Computed values

crystal; symmetry; system; experiment; method; remark; result
Bi₂InSbS₂Te₄; Pm; 2D slab, 2-layer; -; vdW-DF-cx; -; calculated smallest direct gap 0.675 eV
Cd₂Zn₂Se₃Te; Cm; -; -; DFT (PBEsol); -; calculated smallest direct gap 0.291 eV
zinc-blende GaAs; F-43m; -; volume = 22.59 Å³/atom (diffraction); DFT-LDA; -; atomic volume 22.2 Å^3/atom
L10 FeNi; P4/mmm; -; volume = 11.49 Å³/atom (diffraction); SevenNet-0 (machine-learned potential); -; atomic volume 11.3 Å^3/atom
zinc-blende indium mononitride; -; Si_In, 1-in-16 replacement; -; DFT (PBEsol); -; calculated energy of the lowest unoccupied state relative to the highest occupied state 0.000 eV
lutetium(III) fluoride (LuF₃); P3̄m1; -; -; DFT (PBE); -; atomic volume 13.8 Å^3/atom
cadmium hafnate (CdHfO₃); R3c; -; -; DFT (PBEsol); -; atomic volume 12.7 Å^3/atom
SnSi₂Ge₃; P1; Ge_Sn× (site 2 of 2), 24-atom simulation cell, with respect to the elemental phases; -; PET-OMat-S (machine-learned potential); -; defect formation energy -0.25 eV
θ-aluminum(III) oxide (100) surface; C2/m; thickness t = 17.0 Å; Al2O3 (phase not stated): mean surface energy = 0.905 J/m² (face); DFT-LDA; -; surface energy σ 0.90 J/m2
rock-salt columbium carbide; Fm3̄m; -; a = 4.466 Å, density = 7.82 g/cm³ (cubic, theoretical (fully dense)); DFT (PBE); -; "unit cell dimension a 4.483 angstrom; mass density 7.735 g/cm³; ⟨d_NN⟩ 2.241 angstrom; average bond length from C to its 6 closest atoms 2.241 angstrom"
Ti₄N₄Cl₃Br; Fmm2; -; -; PET-OMat-S+D3(BJ) (machine-learned potential); without LO-TO splitting; highest-frequency Γ mode without LO–TO splitting 780 1/cm
CoAg2Cu; C2/m; (010) surface, 5.4 Å film; -; PW91; -; "average DOS within approximately ±0.2 eV of the Fermi level 0.927 states/eV per atom; spin polarisation in the vicinity of the Fermi level -60.51 %; maximum local spin moment 1.870 μ_B"
Mg₂CdZnO₄ (112̄0) surface; P3m1; thickness t = 4.9 Å; -; DFT-LDA; -; electron affinity χ 4.09 eV
WMo₂ (001) surface; Fmmm; thickness t = 19.9 Å; -; DFT (r2SCAN); -; work function Φ 4.57 eV
W₂MoSi₆ (001) surface; C222; thickness t = 6.6 Å; -; PET-OMat-S (machine-learned potential); -; surface energy σ 1.81 J/m2
InGaAsBi (112̄0) surface; R3m; thickness t = 11.0 Å; -; DFT (PBE); doubtful: it includes the strain energy of another functional's geometry; surface energy σ 0.39 J/m2
Bi₂Se; I4₁/amd; Te_Se, 1-in-8 replacement; -; DFT (PBEsol); -; substitution energy 0.25 eV
ordered Zr₀.₅Ti₀.₅Ge; R3̄m; -; -; DFT (PBE); -; atomic volume 19.0 Å^3/atom
ordered Hf₀.₇₅Zr₀.₂₅Se₂; P3̄m1; 2D slab, 2-layer; -; r2SCAN+rVV10; -; ionisation energy 5.81 eV
thallium hexachlorostannate (Tl₂SnCl₆); Fm3̄m; (111) slab, thickness t = 5.9 Å; -; DFT (PBE); -; electron affinity χ 4.61 eV
palladium diselenide (PdSe₂); Pa3̄; (010) slab, thickness t = 9.4 Å; -; DFT-LDA; -; "⟨d_NN⟩ 2.439 angstrom; distance between the top and bottom atomic planes of the slab 7.648 angstrom; minimum distance between any two atoms 2.382 angstrom"
wurtzite zinc monosulfide; -; V_S×, calculated in a cell of 36 atoms; -; DFT (PBEsol); -; "average displacement of first-nearest-neighbor atoms away from the defect site -0.311 angstrom; maximum host-atom displacement 0.527 angstrom"
molybdenum (Mo); -; Re_Mo, Re doping level: 12.5%; -; DFT (PBE); -; average DOS within approximately ±0.4 eV of the Fermi level 0.745 states/eV per atom
W₂MoS₅Se; Cm; -; -; PBE+D3(BJ); -; harmonic average of the effective mass of holes over crystal directions 0.683 m0